Simulation summary

Compound & Space group & Case & Theory & Remark & Result & experiment \\
\hline
beryllium copper telluride (BeCu3Te4) & P-43m & - & HSE03+SOC & - & density of electronic states g(E) within roughly 0.2 eV on either side of the Fermi level 0.440 states/eV per atom; polycrystalline shear modulus in the Voigt-Reuss-Hill approximation 13.01 GPa; VRH-averaged elastic modulus E 36.22 GPa; elastic stiffness constant C11 68.06 GPa; elastic stiffness constant C12 49.64 GPa; elastic stiffness constant C44 16.40 GPa & - \\
potassium barium phosphide (KBaP) & F-43m & - & PET-OMAD-S (machine-learned potential) & - & formation energy from the elements -0.68 eV atom⁻¹ & - \\
barium magnesium fluoride (BaMgF4) & Cmcm & ε_[010] = +2%, uniaxial & PBEsol & doubtful: two programs disagree under PBEsol & orientationally averaged effective hole mass (harmonic average) 6.180 mₑ & - \\
TiCo2Al2 & R3m & - & PBEsol & - & formation energy from the elements -0.18 eV atom⁻¹ & - \\
intermetallic MnCdNi2 & I4/mmm & - & LDA & - & B0 177 GPa & - \\
La6Bi3PS2 & C2/m & - & HSE06 & - & density of electronic states g(E) within roughly 0.4 eV on either side of the Fermi level 0.315 states/eV per atom & - \\
AgInS2 & R-3m & - & PET-OMat-S (machine-learned potential) & - & atomic volume 20.3 Å^3/atom & volume = 19.76 Å³/atom (diffraction) \\
tin sulfide (SnS2) & R-3m & ε_[1-100] = +2.4%, uniaxial & r2SCAN+D3(BJ) & - & calculated Eg^dir 1.494 eV & unstrained SnS2 (CdI2 type (C6), P-3m1): smallest direct gap = 2.88 eV (direct transition, optical absorption) \\
sodium copper cadmium sulfide (NaCuCdS2) & P3m1 & pressure: 3 GPa & TASK & - & average electron effective mass 0.27 mₑ & - \\
cadmium mercury zinc telluride (CdHgZn2Te4) & Pm & - & HSE06 & - & atomic volume 32.1 Å^3/atom & - \\
intermetallic WNi7 & P-6m2 & - & SOGGA11 & - & formation energy from the elements 0.00 eV atom⁻¹ & - \\
cubic Laves phase YCo2 & Fd-3m & - & r2SCAN & without LO-TO splitting & ω_max(Γ) 245 cm-1 & - \\
V2Pd3Zn & P4/mmm & - & PET-OMat-S (machine-learned potential) & - & atomic volume 14.3 Å^3/atom & - \\
intermetallic Ti5Mn4Cu & P4/mmm & - & MACE-MPA-0 (machine-learned potential) & - & formation energy from the elements -0.28 eV atom⁻¹ & - \\
cobalt tin antimonide (Co3Sn2Sb) & P4/mmm & - & PBEsol & - & spin polarization P close to the Fermi level -44.65 %; largest local spin magnetic moment μ_spin 0.622 μ_B & - \\
sodium bismuth lead oxide (NaBiPb2O6) & C2/m & - & ωB97X & - & calculated E_gap 5.84 eV & - \\
AlPSe & P2_1/m & - & RS-DDH & - & calculated Eg^dir 1.769 eV & - \\
platinum boride (PtB) & I4_1/amd & - & r2SCAN & - & atomic volume 10.9 Å^3/atom & PtB (P63/mmc): volume = 9.91 Å³/atom (diffraction) \\
LaTaO4 & Cmc21 & +2.25% shear strain between [001] and [100] & HLE17 & - & average electron effective mass 5.68 mₑ & - \\
copper tantalum antimonide (CuTa2Sb3) & P-4m2 & - & PBEsol & - & elastic stiffness constant C33 266.2 GPa; elastic stiffness constant C44 87.14 GPa; νH 0.256; polycrystalline longitudinal sound velocity 4.702 km s⁻¹; polycrystalline transverse sound velocity 2.692 km s⁻¹; Debye temperature ΘD from the average sound velocity 332.2 K & - \\
intermetallic Ti2In & Cmcm & - & rMS-RPBEl & - & density of electronic states g(E) within roughly 0.2 eV on either side of the Fermi level 0.896 states/eV per atom & - \\
M-YNbO4 & - & biaxially strained by -0.75% in the (010) plane & PBEsol & - & atomic volume 12.0 Å^3/atom & unstrained YNbO4 (C2/c): volume = 12.22 Å³/atom (diffraction) \\
Ga3Al5PAs7 & Pm & - & HSE06 & - & calculated Eg^dir 1.956 eV; median energy of optical transitions 5.200 eV & - \\
C12H16Cl2CuN4O8 & P-1 & - & r2SCAN+D3(BJ) & - & frequency of the lowest Γ-point optical mode (negative values denote imaginary frequencies) 39.30 cm-1 & - \\